First-principles data

PbSc₃ (space group I4/mmm) was studied in DFT (r2SCAN), where its cell volume per atom equals 24 Å^3/atom.
the (110) FeMn₂Si surface (space group F4̄3m) was studied in RPBE, where its RPBE adsorption energy of NH₃ equals -0.45 eV.
Within DFT (r2SCAN), interstitial H in Cu6InGe (space group Pmm2) is found to have a H binding energy (one added atom) of -0.61 eV, a relaxation volume of one H interstitial of 6.0 Å^3 and a change in total magnetization of the cell upon insertion of one H atom of 0.00 Bohr magnetons.
Sn8Ge(SCN)7NSF8 (space group Cm) was studied in HSE06+D3, where its ΔHf equals -0.5 eV/atom.
Bi₂Ca₂Te₅ (space group P3̄m1) was studied in r²SCAN+rVV10, where its cell volume per atom equals 34 Å^3/atom.
Within B3LYP, Ga₂₅In₇O₄₈ (space group Cm) (spin-restricted) is found to have a cell volume per atom of 12 Å^3/atom.
Within band alignment (HSE06, as a correction to r²SCAN), the (010) TiMnNdCaO₆ surface (space group Pc) (remark: the crystal distorts in a learned potential; 4f levels left out) is found to have a HSE06 conduction band offset relative to InP of 0.10 eV, a HSE06 hole injection barrier from InP of 0.43 eV and a limiting energy barrier from InP at the lowest-energy facet with the HSE06 hybrid functional of 0.10 eV.
Within DFT (PBEsol), MoTa₄C₄ (space group I4/m) is found to have a ΔHf of -0.6 eV/atom.
Mo₆TlO₁₇ (space group P3̄m1) was studied in DFT (r2SCAN), where its mass per unit volume equals 4.68 g/cm3, its energy relative to competing phases equals -10 meV per atom, its E_coh equals 5.57 eV/atom and its density of states at the Fermi level equals 0.11 per eV per atom.
Within DFT (r2SCAN), SnLaNa (space group P6₃/mmc) is found to have a modulus of rigidity (G) of 22 GPa and an E-modulus of 56 GPa.
In experiments on TiSrO3 (I4/mcm), the band gap is 3.26 eV (perovskite, single crystal, 3 K, optical absorption). tetragonal TiSrO₃ was studied in hybrid DFT (HSE06), where its calculated Eg^dir equals 3.39 eV and its calculated Eg (with SOC) equals 3.37 eV.
Within DFT (r2SCAN), TiCuIn (space group Cmcm) is found to have a bulk modulus K of 110 GPa.
the (101̄1) IrWB₄ surface (space group P6̄m2) was studied in DFT (r2SCAN), where its specific surface energy equals 2.5 J/m2.
Fᵢ in Al₃O₃N (space group R3̄m) was studied in DFT (r2SCAN) (remark: in a cell of 14 atoms), where its F binding energy (one added atom) equals -0.66 eV and its relaxation volume of one F interstitial equals 10.5 Å^3.
Within DFT (r2SCAN), Sr24Ca7MnO32 (space group R3m) is found to have a modulus of rigidity (G) of 60 GPa and an E-modulus of 147 GPa.
Within r²SCAN+rVV10, the (021) face of dimorphite (As₄S₃) is found to have a specific surface energy of 0.2 J/m2.
The (02-21) surface of Pb2HfZrO6 (space group R3) was studied in DFT (r2SCAN), where its specific surface energy equals 1.1 J/m2.
Within DFT (r2SCAN), CaSb₂Te₄ (space group R3m) is found to have a mass per unit volume of 5.74 g/cm3 and an E_coh of 2.83 eV/atom.
Experimentally, AlSr3As3 (Cmce) has a volume of 28.48 Å³/atom (200 K, diffraction). Within r²SCAN+rVV10, AlSr₃As₃ (space group Cmce) is found to have a cell volume per atom of 28 Å^3/atom.
AgCO₂N₃ (space group Pbcm) was studied in DFT (r2SCAN) (remark: no self-trapped carrier was found), where its self-trapping energy for holes equals 0.00 eV.
Within DFT (r2SCAN), MoUC₂ (space group Pnma) is found to have a ΔHf of -0.4 eV/atom.
the (011̄) SbPS₄ surface (space group P1̄) was studied in r²SCAN+rVV10, where its specific surface energy equals 0.1 J/m2.
Within hybrid DFT (HSE06), chalcopyrite SnBeAs₂ is found to have a calculated Eg^dir of 1.55 eV and a calculated Eg (with SOC) of 1.21 eV.
Ti₂GeO₆ (space group P3̄1m) was studied in hybrid DFT (HSE06), where its calculated Eg^dir equals 3.55 eV.